YCuNiGe2 (I-4m2) by HSE03 => calculated band gap 0.00 eV
ordered Cd0.2Hg0.8Te (R3m) by MS1 => calculated band gap 0.00 eV [experiment: Cd0.2Hg0.8Te (alloy, F-43m): band gap 0.15 eV (295 K, standard empirical value)]
Pb4CdS3Se2 (I4mm) by WC (remark: doubtful: the gap is so narrow that the bands may be crossed or inverted) => calculated band gap 0.08 eV
Cu2SnTe3 (Imm2), biaxial ε_∥ = -1.6%, (001) plane by HSE12s (remark: doubtful) => calculated band gap 0.36 eV
Li2CdSnBr6 (R3), +1.5% biaxial strain in the (10-10) plane by DFT (r2SCAN) => calculated band gap 2.77 eV
ZrS2 (R-3m), biaxial ε_∥ = +1%, (0001) plane by PBE0 => calculated band gap 2.32 eV [experiment: unstrained ZrS2 (P-3m1): band gap 1.7 eV]
HfTa2WO10 (P4mm), +3.6% shear strain between [110] and [001] by DFT (PBEsol) => calculated band gap 1.80 eV
TiTaAlC (P-6m2) by HSEsol => calculated band gap 0.00 eV
ordered La2S2Te0.5Se0.5 (C2/m) by hybrid DFT (HSE06) => calculated band gap 2.85 eV
SrTlClBr2 (P2_1/m) by GW (G0W0 from r²SCAN) => calculated band gap 5.36 eV
Ba2Zn2SiPb (P-6m2), +0.75% shear strain between [1-100] and [11-20] by N12 => calculated band gap 0.00 eV
MgSiS3 (R-3) by evGW0@r²SCAN => calculated band gap 3.03 eV
BAl2P2As (P3m1) by hybrid DFT (HSE06) => calculated band gap 1.41 eV
ordered Mg0.75Zn0.25Se0.25Te0.75 (R3m) by HSEsol => calculated band gap 2.26 eV
HfMoZn4 (F-43m) by hybrid DFT (HSE06) => calculated band gap 0.00 eV
ordered LiIn0.5Al0.5Se0.5S1.5 (P1) by DFT (r2SCAN) => calculated band gap 3.22 eV